According to HSE06, Cs2NaYbF6 [Fm-3m] has a mass density of 5.185 g/cm³, a mean nearest-neighbour distance of 2.367 Å, an a of 9.035 Å and a mean F-site bond distance (CN = 2) of 2.259 Å. When it is measured, a = 9.016 Å (powder X-ray diffraction).
According to r²SCAN, orthorhombic NbW2CoAl2 [Pmma] has a mass density of 10.79 g/cm³, a mean nearest-neighbour distance of 2.576 Å, an a of 4.171 Å, a b lattice parameter of 3.422 Å, a unit cell dimension c of 12.37 Å and a mean W-site bond distance (CN = 14) of 2.911 Å.
At the r²SCAN level, tetragonal BeHgGe2P4 [I-4] shows a mass density of 5.016 g/cm³, a mean nearest-neighbour distance of 2.281 Å, an a of 5.434 Å, a unit cell dimension c of 10.74 Å and a mean Hg-site bond distance (CN = 4) of 2.499 Å.
According to r²SCAN, monoclinic LaHf5N4 [C2/m] has a mass density of 11.89 g/cm³, a mean nearest-neighbour distance of 2.207 Å, an a of 14.02 Å, a b lattice parameter of 3.282 Å, a unit cell dimension c of 6.840 Å and an interaxial angle β in the conventional cell of 105.1 °.